{"formula": "Au₃Ca₂Sr", "sg": "P4/mmm", "xc": "r²SCAN+SOC", "volume [Å³ per atom]": 24.5}
{"formula": "Si2CSn", "sg": "Fmm2", "xc": "r2SCAN", "volume [Å³ per atom]": 18.7}
{"formula": "cubic MoC", "xc": "LDA", "volume [Å³ per atom]": 10.0}
{"formula": "Ir3Co4Pt", "sg": "P4mm", "xc": "PET-OMat-S (machine-learned potential)", "volume [Å³ per atom]": 12.9}
{"formula": "CuPt₂Ti", "sg": "P4/mmm", "xc": "MACE-MPA-0 (machine-learned potential)", "volume [Å³ per atom]": 14.8}
{"formula": "Pb₇MgSe₈", "sg": "C2/m", "xc": "PET-OMAD-S (machine-learned potential)", "volume [Å³ per atom]": 27.4}
{"formula": "Ba8Cu5AuZn2", "sg": "Fmm2", "xc": "PBEsol", "volume [Å³ per atom]": 32.1}
{"formula": "Sr₂AsPF₂", "sg": "Pm", "xc": "HSE06", "volume [Å³ per atom]": 20.1}
{"formula": "NiAs-type PdTe", "xc": "PBEsol", "volume [Å³ per atom]": 21.0, "measured": "volume 21.17 Å³/atom (diffraction)"}
{"formula": "Sc₃Y₂LaO₉", "sg": "Cm", "xc": "PBEsol", "volume [Å³ per atom]": 12.7}
{"formula": "ordered In₀.₄Ga₀.₆P", "sg": "Imm2", "xc": "HSE06", "volume [Å³ per atom]": 22.4}
{"formula": "Li₃Ge", "sg": "Immm", "xc": "optPBE-vdW", "volume [Å³ per atom]": 15.1}
{"formula": "AlAg₄La₅", "sg": "P4/mmm", "xc": "PBEsol", "volume [Å³ per atom]": 26.4}
{"formula": "VCsCl₆", "sg": "C2/m", "xc": "PBEsol", "volume [Å³ per atom]": 29.0}
{"formula": "Mn₂SSe₂", "sg": "R3̄m", "xc": "LDA", "volume [Å³ per atom]": 16.4}
{"formula": "SiTeS", "sg": "C2", "xc": "PET-OMat-S+D3(BJ) (machine-learned potential)", "volume [Å³ per atom]": 28.7}
{"formula": "Cr₅MgTeSe₇", "sg": "R3m", "xc": "PBEsol", "volume [Å³ per atom]": 21.4}
{"formula": "In₆AuNiCoPd", "sg": "Pm", "xc": "PBEsol", "volume [Å³ per atom]": 18.9}
{"formula": "Sr₅BaO₆", "sg": "C2/m", "xc": "SevenNet-l3i5 (machine-learned potential)", "volume [Å³ per atom]": 18.4}
{"formula": "Mn₃C₂", "sg": "R3̄c", "xc": "PET-OMat-S (machine-learned potential)", "volume [Å³ per atom]": 9.3}
{"formula": "Mo₄W₃Ta₄", "sg": "C2/m", "xc": "MACE-MPA-0 (machine-learned potential)", "volume [Å³ per atom]": 16.6}
{"formula": "V3Se4", "sg": "C2/m", "xc": "r2SCAN", "remark": "not the ground state; doubtful: it relaxed to a cell whose proportions differ from the given one's by over 8%", "volume [Å³ per atom]": 19.7, "measured": "volume 18.24 Å³/atom (diffraction)"}
{"formula": "BaCa3Ag4Se2Te2F4", "sg": "I4mm", "xc": "PBEsol", "volume [Å³ per atom]": 20.0}
{"formula": "Nb₂TaHf₉O₃", "sg": "P3̄m1", "xc": "r2SCAN", "volume [Å³ per atom]": 17.4}